Simulation summary

Formula; Symmetry; Case; measured; Functional; Result
delafossite CuInO₂; R3̄m; +1.12% shear strain between [0001] and [11-20]; -; B3PW91; calculated lowest direct bandgap 2.906 eV
orthorhombic C₂N₂O; Cmce; -; -; HSE06+D3; calculated lowest direct bandgap 6.542 eV
orthorhombic ordered Cu₂Cd₀.₅Hg₀.₅SnTe₄; Amm2; at 4 GPa; -; SCAN0; calculated lowest direct bandgap 1.204 eV
Ac4SiGeI4; P2/m; +2.4% biaxial strain in the (001) plane, other dimensions held; -; B1WC; calculated lowest direct bandgap 1.131 eV
orthorhombic Pt₃Rb₂S₄; Fmmm; -3% biaxial strain in the (001) plane; -; GW (G0W0@PBE); calculated lowest direct bandgap 2.401 eV
InBN2; R3m; -; -; QSGW; calculated lowest direct bandgap 2.482 eV
orthorhombic ordered In₀.₄Ga₀.₆As; Imm2; +3% biaxial strain in the (001) plane, other dimensions held; In0.4Ga0.6As (alloy, F-43m): band gap = 0.9 eV (polycrystal, direct, n-type, extrapolated to 0 K, optical absorption); DFT-HSE06; calculated lowest direct bandgap 0.334 eV
MgTe; P42/mnm; +1% uniaxial strain along [100]; unstrained MgTe (F-43m): band gap = 3.5 eV (quoted in the Experimental column of Table 1); r2SCAN+SOC; calculated lowest direct bandgap 2.881 eV
trigonal BiCsGeI₆; P312; -; -; HISS; "calculated lowest direct bandgap 3.453 eV; Voigt–Reuss–Hill shear modulus 3.57 GPa; E_VRH 9.49 GPa; C11 17.69 GPa; C12 8.78 GPa; C13 6.96 GPa"
orthorhombic LaO₄Ta; -; -; -; DFT-PBEsol; calculated lowest direct bandgap 3.396 eV
monoclinic BeHgS₃SeZn₂; Cm; -; -; RS-DDH; calculated lowest direct bandgap 2.280 eV
hexagonal Br₃Lu; P6₃/m; -; -; Hartree-Fock; calculated lowest direct bandgap 11.44 eV